First-principles data

| formula | symmetry | case | method | remark | result | measured |
|---|---|---|---|---|---|---|
| RaSrSTe | R3m | +3% uniaxial strain along [0001] | PBEsol | - | min. optical phonon freq. at Γ (imag. as negative) 64.63 1/cm; mean high-frequency relative permittivity 5.689; n_∞ (orientational average) 2.385; extraordinary minus ordinary refractive index 0.014 | - |
| AlAs3N3Sb | Cm | - | HSE06 | doubtful: the gap is so narrow that the bands may be crossed or inverted | computed direct band gap 0.489 eV | - |
| Ge2MgRh2Y | P-3m1 | - | PBEsol | - | cell volume per atom 17.1 Å³ per atom | - |
| SrAg2GaS4 | I-42m | - | vdW-DF3-opt2 | - | formation energy from the elements -0.92 eV/atom | - |
| CoRu2Ta | P4/mmm | - | MS2 | - | cell volume per atom 13.4 Å³ per atom | - |
| rhombohedral perovskite CuLaO3 | - | - | M11-L | - | D(E) averaged from about 0.2 eV below to about 0.2 eV above E_F 0.262 states/eV per atom | - |
| 1T-HfS2 | P-3m1 | +3.6% uniaxial strain along [1-100] | M05 | - | computed energy gap 2.78 eV | unstrained HfS2 (1T layered, P-3m1): band gap = 2.0 eV |
| CaCd5 | P6/mmm | - | PET-OMAD-S (machine-learned potential) | - | cell volume per atom 23.2 Å³ per atom | - |
| PdPtSr4 | C2/m | - | optB88-vdW | - | formation energy from the elements -0.58 eV/atom | - |
| fluorite-type PtAl2 | Fm-3m | - | vdW-DF-C09 | - | min. optical phonon freq. at Γ (imag. as negative) 235.9 1/cm | - |
| Br2Cl2Cs2Zn | I4/mmm | - | HSE06 | - | average electron effective mass 0.47 m₀ | - |
| CaCu2GeTi | I-4m2 | - | r²SCAN | - | computed energy gap 0.00 eV | - |
| Nb2AlC | R3m | on the lattice of Nb2GaC | PBEsol | - | min. optical phonon freq. at Γ (imag. as negative) 188.4 1/cm | - |
| IrTa7 | Pm-3 | - | HSE06 | doubtful: it includes the strain energy of another functional's geometry | formation energy from the elements -0.31 eV/atom | - |
| TaRuIrRh | Pmmm | - | PET-OMat-S (machine-learned potential) | - | formation energy from the elements -0.52 eV/atom | - |
| Au2HfZn | P4/mmm | - | r²SCAN | - | D(E) averaged from about 0.2 eV below to about 0.2 eV above E_F 0.588 states/eV per atom; mean Fermi velocity ⟨v_F⟩ 6.225 10⁵ m/s; intraband plasma frequency ω_p (isotropic average) 6.581 eV; basal-plane Drude plasma energy ħω_p 7.069 eV; product of resistivity and electron mean free path, averaged over directions 8.785 10⁻¹⁶ Ω m²; ρ_0λ within the basal plane 7.321 10⁻¹⁶ Ω m² | - |
| SnTi3 | Pm-3n | - | MS2 | doubtful: it includes the strain energy of another functional's geometry | formation energy from the elements -0.35 eV/atom | - |
| Mo2GeSi3 | P4/mmm | - | r²SCAN | - | formation energy from the elements -0.36 eV/atom | - |
| gallium orthotantalate (GaTaO4) | F-43m | at the lattice parameters of GaVO4 | HSE06+BSE | - | E_b (lowest direct exciton) 1.516 eV; first bright exciton energy E_X 5.331 eV; n_BSE(589 nm) 1.594 | - |
| potassium metaniobate (KNbO3) | Amm2 | under biaxial strain of +2.4% in the (001) plane | HSE06 | - | computed direct band gap 4.263 eV | - |
| As2VZr | P63mc | at the lattice parameters of ZrTiAs2 | optB88-vdW | - | D(E) averaged from about 0.2 eV below to about 0.2 eV above E_F 0.968 states/eV per atom; DOS spin polarization near E_F 57.05 %; highest spin magnetic moment among all atomic sites 1.779 μB | - |
| LuAgO | P4/nmm | - | PBEsol+SOC | - | D(E) averaged from about 0.2 eV below to about 0.2 eV above E_F 0.178 states/eV per atom | - |
| Cs2NaRhF6 | Fm-3m | +4.5% biaxial strain in the (001) plane | PBEsol+DMFT | - | largest paramagnetic-state d-shell local moment at long times 0.028 μB; largest instantaneous d-shell magnetic moment 0.788 μB | - |
| monoclinic barium carbonate | - | pressure: 12 GPa | vdW-DF-cx | - | cell volume per atom 11.5 Å³ per atom | BaCO3 (Pnma) at ambient pressure: volume = 15.19 Å³/atom (diffraction) |
| Ba2TeCl2 | P-3m1 | - | r²SCAN | - | computed direct band gap 3.545 eV | - |
| AlNb3W2 | P4/mmm | at the lattice parameters of V3W2Al | r²SCAN | - | computed energy gap 0.00 eV | - |
| C3Hf4N | P4/mmm | - | MS0 | - | formation energy from the elements -1.21 eV/atom | - |
| F4LuS4Sc3 | I4mm | (110) biaxial strain, ε_∥ = +2.25%, ε_⊥ = 0 | PBEsol | - | min. optical phonon freq. at Γ (imag. as negative) 54.55 1/cm | - |
| MoSc2W | P4mm | - | PBEsol+DMFT | - | computed energy gap 0.00 eV | - |
| Al3InSb4 | Pmm2 | +0.8% uniaxial strain parallel to [100] | LDA | - | cell volume per atom 30.0 Å³ per atom | - |
| Al2MoPt | P4/mmm | under biaxial strain of -2% in the (001) plane | r²SCAN | - | cell volume per atom 14.5 Å³ per atom | - |
| MgCdZn2Se4 | I-42m | - | r²SCAN+D3(BJ) | - | harmonic mean of the directional hole effective masses 0.351 m₀ | - |